ZrV5Cr2 [I4/mmm, #139] by LDA => density of states within about 0.2 eV of the Fermi energy 1.634 states/eV per atom
K3AlP2 [C2/c, #15] by GGA-PBEsol => lowest ω_opt(Γ) (< 0 if imaginary) 25.63 1/cm
CaZnAsI [R-3m] by LDA => average electron effective mass 0.14 m_e
Mn5Pd [P-3m1, #164] by GGA-PBEsol (remark: doubtful) => mass density 9.491 g/cm^3, ⟨d_NN⟩ 2.418 Å, lattice constant a 2.508 Å, c-axis lattice parameter 12.24 Å, ⟨d⟩ from the Mn site to its 12 NNs 2.490 Å
Cu3IrCd8 [Pm-3m, #221] by PET-OMat-S (machine-learned potential) => longitudinal sound velocity v_l (polycrystalline) 3.217 km/s, shear sound speed (polycrystalline) 1.391 km/s, elastic Debye temperature θ_D 168.8 K
Nb8Pb [I4/mmm, #139] by GFN1-xTB (tight binding) => elastic tensor component C44 49.10 GPa, VRH Poisson's ratio 0.318, longitudinal sound velocity v_l (polycrystalline) 3.896 km/s, shear sound speed (polycrystalline) 2.015 km/s, elastic Debye temperature θ_D 249.7 K
YTaN2O [P4mm, #99], at 10 GPa by WC => average electron effective mass 0.20 m_e
Zr2Ge [P4/nmm, #129] by GGA-PBEsol => theoretical E_gap 0.00 eV
Co3RhAl4 [Im-3m, #229] by MACE-MPA-0 (machine-learned potential) (remark: without LO-TO splitting) => highest phonon wavenumber at q = 0 (without LO–TO splitting) 372 1/cm
GdCoPb5 [P4/mmm, #123] by PBEsol+U+SOC => net spin moment 1.12 μB per atom
SnMo3S7Te [P3m1, #156], +4.5% shear strain between [1-100] and [0001] by rev-vdW-DF2 => theoretical E_gap 0.00 eV
Fe6PtPd [C2/m, #12], C2/m order by EAM (force field) => Voigt–Reuss–Hill shear modulus 42.84 GPa, Hill-averaged Young's modulus 117.1 GPa, maximum zone-centre phonon frequency ω_max of the modelled cell 259.2 1/cm, configurational energy (P4/mmm ordering taken as zero) -0.214 meV atom⁻¹, VRH Poisson's ratio 0.367, longitudinal sound velocity v_l (polycrystalline) 4.359 km/s
ZrScFe7 [Cm] by PBEsol+DMFT => largest long-lived d-shell local moment in the paramagnetic state 1.448 μ_B, largest instantaneous d-shell magnetic moment 2.208 μ_B, quasiparticle mass enhancement 1/Z 2.796
Mn3GaVSe8 [R3m, #160], +1% biaxial strain in the (0001) plane by r2SCAN-L (remark: doubtful) => net spin moment 0.54 μB per atom
Sc2VAsO8 [Amm2, #38], +0.75% biaxial strain in the (001) plane by G0W0+BSE => E_B of the lowest-lying direct exciton 1.246 eV, spectral position of the lowest-energy bright exciton 4.484 eV, reflectance at 589 nm 11.08 %, RI at 589 nm 1.998
SnC [P63mc, #186] by GGA-PBEsol => lowest ω_opt(Γ) (< 0 if imaginary) 75.14 1/cm
V2MoGe2 [P4/mbm, #127] by rMS-RPBEl => density of states within about 0.2 eV of the Fermi energy 0.819 states/eV per atom
BaNa2GeSSe3 [Cm, #8] by GGA-PBEsol => reciprocal of the direction-averaged inverse hole effective mass 0.954 m_e
Sn2C9Si5 [R3m, #160] by PET-OMat-S (machine-learned potential) => lowest ω_opt(Γ) (< 0 if imaginary) 62.53 1/cm
C20H28Se4 [P-1, #2] by r2SCAN+D3(BJ) => reciprocal of the direction-averaged inverse hole effective mass 1.207 m_e
Zn3P2O8 [P-1, #2], -2.25% uniaxial strain along [010], other dimensions held by N12 => average electron effective mass 0.46 m_e
Pt2Ni3CoAl6 [Amm2] by GGA-PBEsol => theoretical E_gap 0.00 eV
Mg3NbIr4 [I41/amd, #141] by r²SCAN => mass density 12.89 g/cm^3, ⟨d_NN⟩ 2.686 Å, lattice constant a 6.229 Å, c-axis lattice parameter 12.41 Å
W3CAs [Cmcm, #63] by HSE => theoretical E_gap 0.00 eV
ordered Mg0.5Cd0.5S [P3m1, #156], +2% biaxial strain in the (10-10) plane, other dimensions held by PBEsol+D3(BJ) => reciprocal of the direction-averaged inverse hole effective mass 0.489 m_e
VRuCoNi [Pmmm, #47] by GGA-PBEsol => net spin moment 0.16 μB per atom
Z-phase NbCrN, -0.8% biaxial strain in the (100) plane by PET-OMat-S (machine-learned potential) => V/N 11.3 Å³ per atom [measured: unstrained NbCrN (P4/nmm): volume = 11.36 Å³/atom (diffraction)]
Sr4Se3 [R-3m, #166] by r²SCAN => V/N 34.9 Å³ per atom
Rh7Pt [Fmm2] by LDA => theoretical E_gap 0.00 eV
UAs2 [Pnma, #62], +1.2% biaxial strain in the (100) plane by GGA-PBEsol => V/N 20.8 Å³ per atom [measured: unstrained UAs2 (P4/nmm): volume = 21.15 Å³/atom (diffraction)]
HfCoNiSi3 [R3m, #160] by r²SCAN => density of states within about 0.2 eV of the Fermi energy 0.314 states/eV per atom
C4H6Cl10Si4 [P-1], at 8 GPa by r2SCAN+rVV10 => average electron effective mass 0.96 m_e